Cs3SiF7 (P4/mbm): calculated and measured properties

### Volume
| source | value | notes |
|---|---|---|
| r2SCAN+rVV10 | 18.46 Å³/atom | calculated |
| DFT (r2SCAN) | 19.13 Å³/atom | calculated |
| lab | 19.35 Å³/atom | diffraction |